- Sr<sub>3</sub>Ir in #182: DFT (PBEsol) atomic volume 39 Å³/atom
- AlB<sub>3</sub>N<sub>4</sub> in #160: PET-OMat-S (machine-learned potential) atomic volume 7 Å³/atom
- Pd<sub>3</sub>Ga in #194: r2SCAN+rVV10 atomic volume 14 Å³/atom
- Sc2ZrNiCu2Ga3 in Imm2: SevenNet-0 (machine-learned potential) atomic volume 16 Å³/atom
- AsS in C2/c, at 3 GPa: HSE06+D3 atomic volume 22 Å³/atom [measured: AsS (C2/c) at ambient pressure: volume 25.38 Å³/atom (diffraction)]
- HfMo<sub>4</sub>N<sub>4</sub> in #87: DFT (PBEsol) atomic volume 11 Å³/atom
- Ba<sub>3</sub>FeSn<sub>2</sub>O<sub>9</sub> in #164, +1.6% axial strain in the [11-20] direction: optPBE-vdW atomic volume 14 Å³/atom
- Al<sub>5</sub>NAs<sub>2</sub>Sb<sub>2</sub> in #8: TPSS atomic volume 23 Å³/atom
- CaCuBi in #216: DFT (r2SCAN) atomic volume 25 Å³/atom
- 1T-PtSe<sub>2</sub> in #164, (0001) plane strained biaxially by +0.75%: r2SCAN+D3(BJ) atomic volume 21 Å³/atom [measured: unstrained PtSe2 (P-3m1): volume 20.18 Å³/atom (diffraction)]
- Cs2NiH4 in I4/mmm: SevenNet-0 (machine-learned potential) atomic volume 20 Å³/atom
- InGa6P4Sb3 in Cm, +1.5% uniaxial strain along [010]: DFT (r2SCAN) atomic volume 25 Å³/atom
- HfB12 in Fm-3m: BEEF-vdW atomic volume 8 Å³/atom
- CdHgV2O6 in P1, P1 order with 100% unlike pairs: PET-OMat-S (machine-learned potential) atomic volume 16 Å³/atom
- PtTe5 in Cmmm: DFT (r2SCAN) atomic volume 31 Å³/atom
- RbKCuP in #11: DFT (r2SCAN) atomic volume 28 Å³/atom
- LaYTa2O8 in C2, -1% biaxial strain in the (001) plane: DFT (PBEsol) atomic volume 13 Å³/atom
- RuIr<sub>2</sub>Ge in #225: DFT-LDA atomic volume 14 Å³/atom
- Ba<sub>2</sub>MgAgAl<sub>4</sub> in #12, +1.6% axial strain in the [010] direction: hybrid DFT (HSE06) atomic volume 29 Å³/atom
- Nb2Mo5 in R-3m: AM05 atomic volume 16 Å³/atom
- Ta<sub>4</sub>CoP in #124: PET-OMat-S (machine-learned potential) atomic volume 16 Å³/atom
- Cd<sub>2</sub>MgSe<sub>3</sub> in #71: PET-OMat-S (machine-learned potential) atomic volume 23 Å³/atom
- UFe2Si2 in I4/mmm, +0.75% biaxial strain in the (001) plane: DFT-LDA atomic volume 14 Å³/atom
- MnFe6 in C2/m: DFT (PBEsol) (remark: not the ground state; doubtful) atomic volume 10 Å³/atom
- MgHfNi<sub>4</sub> in #216, (001) plane strained biaxially by -3.6%: DFT (r2SCAN) atomic volume 13 Å³/atom
- Nb<sub>5</sub>W<sub>4</sub>Co in #123, (100) plane strained biaxially by +3%: hybrid DFT (HSE06) (remark: not the ground state; doubtful) atomic volume 17 Å³/atom
- ordered Sr<sub>0.5</sub>Ca<sub>1.5</sub>Ge<sub>3</sub> in #6: hybrid DFT (HSE06) atomic volume 29 Å³/atom
- Cd<sub>3</sub>SeTe<sub>2</sub> in #119: DFT (PBEsol) atomic volume 32 Å³/atom
- LiAgCu4Ga2S8 in Amm2, -2% biaxial strain in the (010) plane: DFT (PBEsol) atomic volume 18 Å³/atom
- Y<sub>4</sub>Ir<sub>3</sub>Au in #123: DFT (r2SCAN) atomic volume 21 Å³/atom
- In<sub>2</sub>Cu<sub>2</sub>BiSb in #115, under an applied pressure of 1 GPa: DFT (r2SCAN) atomic volume 23 Å³/atom
- wurtzite MgSe, -0.75% axial strain in the [11-20] direction: MN15 atomic volume 26 Å³/atom